compound, symmetry, system, theory, remark, result, measured
tetragonal In₂ScZr₉, "P4/mmm, no. 123", "lead atom occupying an indium lattice site (PbIn), on 1 of 4 sublattice sites", HSE06, -, DOS within ~0.4 eV of EF 0.847 states/eV per atom, -
Pt4S4Se3Te, Pm, "neutral Pt vacancy (site 3 of 4), 24-atom cell, from the pure elements", rVV10, -, formation enthalpy 2.30 eV, -
tetragonal AlMoNi₂, "P4/mmm, no. 123", -, MS-B86bl, doubtful: it includes the strain energy of another functional's geometry, E_form -0.32 eV/atom, -
Mg3N2, Ia-3, "Pt substituting for Mg, 1 in 24", r2SCAN, doubtful, computed largest spacing between adjacent energy levels near the Fermi level 0.719 eV, undoped Mg3N2 (Ia-3): band gap 2.8 eV
rhombohedral In₂LaMgPd₄, "R-3m, no. 166", -, HSEsol, -, DOS within ~0.2 eV of EF 0.369 states/eV per atom, -
rhombohedral BaSrTe₂, "R3m, no. 160", -, PBEsol, -, E_form -1.71 eV/atom, -
Ba2Ti6O13, C2/m, -, PBEsol, -, DOS within ~0.4 eV of EF 0.304 states/eV per atom, -
tetragonal RuV₈, "I4/mmm, no. 139", -, PBEsol, -, cell volume per atom 12.9 Å3/atom, -
monoclinic PbS₄Sn₃, "Pm, no. 6", "chlorine atom occupying a sulfur lattice site (ClS) (site 3 of 4), on 1 of 16 sublattice sites", PET-MAD-S 1.6 (machine-learned potential), doubtful: it includes the strain energy of another functional's geometry, ΔE_sub -0.39 eV, -
wolframite-type zinc molybdate, -, -, HSE06, -, unit-cell parameter a 4.704 angstrom; lattice parameter b 5.772 angstrom; c 4.868 angstrom; density 5.662 g/cm³; average distance from each atom to its closest neighbor 1.841 angstrom; mean Zn–neighbor distance (6 nearest neighbors) 2.135 angstrom, "a = 4.698, b = 5.738, c = 4.896 Å (single crystal, 293 K, single-crystal X-ray diffraction, on the paper's own axes); ZnMoO4 (P-1): density 4.34 g/cm³"
tetragonal Ag₂SiTe₄Zn, "I-42m, no. 121", "antimony atom occupying a silicon lattice site (SbSi), on 1 of 5 sublattice sites", HSE06, -, maximum site-projected spin moment 0.132 Bohr magnetons, -
AlB2-type molybdenum diboride, -, "copper atom occupying a molybdenum lattice site (CuMo), doped with 12.5% copper", HSE06, -, DOS within ~0.4 eV of EF 0.325 states/eV per atom, -
monoclinic Ba₂GePbS₈Sr₂, "Pm, no. 6", -, PBEsol, -, median photon energy of the optical transitions 5.507 eV, -
rhombohedral AlCr₃Mn₂Se₈, "R-3m, no. 166", -, HISS, -, computed largest spacing between adjacent energy levels near the Fermi level 1.451 eV; computed E_gap (HOMO-LUMO) 1.451 eV; maximum site-projected spin moment 4.532 Bohr magnetons, -
trigonal AgMg₆Pt₂, "P-3m1, no. 164", "(10-10) surface, d_slab = 11.9 Å", WC, doubtful: it includes the strain energy of another functional's geometry, surface energy σ 1.29 J/m², -
HfTe, -, "(11-20) surface slab, roughly 7 Å in thickness, outermost Te sites occupied by Se", r2SCAN, -, ionization energy 3.57 eV, -